Calculated properties

At the rVV10 level, As4Se3 (space group R-3m) (at 1.5 GPa) shows an atomic volume of 23.2 A^3/atom. At the vdW-DF-C09 level, cubic AlTe (space group Fm3̄m) shows an atomic volume of 25.2 A^3/atom. According to LDA, ScAuZnAl (space group F-43m) has an atomic volume of 16.0 A^3/atom. According to PBEsol, orthorhombic Cu₂CdTiS₂Se₂ (space group Fmm2) has an atomic volume of 21.0 A^3/atom. At the rVV10 level, trigonal MoReS₃Te (space group P3m1) shows an atomic volume of 20.0 A^3/atom. At the PBEsol level, orthorhombic ordered In₀.₅Ga₁.₅PBi (space group Amm2) shows an atomic volume of 26.8 A^3/atom. According to vdW-DF2, rhombohedral HgPbF₆ (space group R3̄) has an atomic volume of 16.9 A^3/atom. According to r2SCAN, rhombohedral CdAl₄P₄Te (space group R3m) (under uniaxial strain of +2% in the [112̄0] direction) has an atomic volume of 23.0 A^3/atom. At the PBEsol level, monoclinic PbSn₅Te₆ (space group C2/m) shows an atomic volume of 31.4 A^3/atom. According to WC, beta-cristobalite-type GeO2 (space group I-42d) (+1% biaxial strain in the (001) plane) has an atomic volume of 16.2 A^3/atom. Experimentally, unstrained GeO2 (P42/mnm) has a volume of 9.26 Å³/atom (diffraction). According to PET-OMAD-S (machine-learned potential), monoclinic CdBr₃ (space group C2) has an atomic volume of 36.2 A^3/atom. According to PET-MAD-S 1.6 (machine-learned potential), fcc Ir (space group Fm3̄m) (under uniaxial strain of +0.8% in the [110] direction) has an atomic volume of 14.4 A^3/atom. When unstrained Ir (Fm-3m) is measured, the volume is 14.15 Å³/atom (diffraction). According to r2SCAN+D3(BJ), orthorhombic Sb2Se3 (space group Pnma) (-3% biaxial strain in the (010) plane) has an atomic volume of 26.5 A^3/atom. Measurements on unstrained Sb2Se3 (Pnma) find a volume of 26.92 Å³/atom (diffraction). According to r2SCAN, orthorhombic SiSe₂ (space group Fdd2) has an atomic volume of 30.4 A^3/atom. Experiment gives SiSe2 (Ibam) a volume of 28.25 Å³/atom (diffraction). According to HSE06, trigonal Mn₂PtNi₉ (space group P3̄m1) has an atomic volume of 12.2 A^3/atom. At the MACE-MPA-0 (machine-learned potential) level, orthorhombic ordered Ba₀.₅Sr₀.₅Ir₂Ge₂ (space group Cmmm) shows an atomic volume of 20.6 A^3/atom. At the HSE06 level, monoclinic RbHS (space group P2₁/m) shows an atomic volume of 27.2 A^3/atom. According to PET-OMAD-S (machine-learned potential), Hf3Rh6Zn2Ga (space group Immm) (at 15 GPa) has an atomic volume of 13.9 A^3/atom. According to PBEsol, tetragonal V₂Ru₃Zn (space group P4/mmm) has an atomic volume of 13.1 A^3/atom. At the PBEsol level, Ag2MnSiS3Se (space group Cm) shows an atomic volume of 21.2 A^3/atom. According to r2SCAN, orthorhombic RhAs (space group Pnma) has an atomic volume of 15.6 A^3/atom. Measurements on it find a volume of 15.09 Å³/atom (diffraction). According to WC, tetragonal SrAg₂Si₂ (space group I4/mmm) has an atomic volume of 19.8 A^3/atom. When it is measured, the volume is 20.11 Å³/atom (diffraction). According to PBEsol, beta-Al2TiO5 (space group Cmcm) (+1.2% uniaxial strain along [010]) has an atomic volume of 10.2 A^3/atom. According to r2SCAN+D3(BJ), KBiO2 (space group C2/c) has an atomic volume of 18.5 A^3/atom. Measurements on KBiO2 (C2/c) find a volume of 18.92 Å³/atom (diffraction). At the HSE06 level, rhombohedral AlGeSb (space group R3̄m) shows an atomic volume of 27.6 A^3/atom. At the r2SCAN level, hexagonal RbBaCO₃F (space group P6̄m2) shows an atomic volume of 19.1 A^3/atom. According to PET-OMat-S (machine-learned potential), hexagonal MgAl₅ (space group P6̄2m) has an atomic volume of 17.5 A^3/atom. According to PET-OMat-S (machine-learned potential), TaTi3C2 (space group Pm) has an atomic volume of 13.5 A^3/atom. At the LDA level, hexagonal TaGe₂ (space group P6₂22) shows an atomic volume of 15.5 A^3/atom. Measurements on it find a volume of 15.79 Å³/atom (diffraction). According to r2SCAN, trigonal Ga₂PN (space group P3m1) has an atomic volume of 15.6 A^3/atom. According to SevenNet-0 (machine-learned potential), SrZrPbO5 (space group P-1) has an atomic volume of 16.0 A^3/atom. According to AM05, ZrS2 (space group P21/m) has an atomic volume of 19.8 A^3/atom.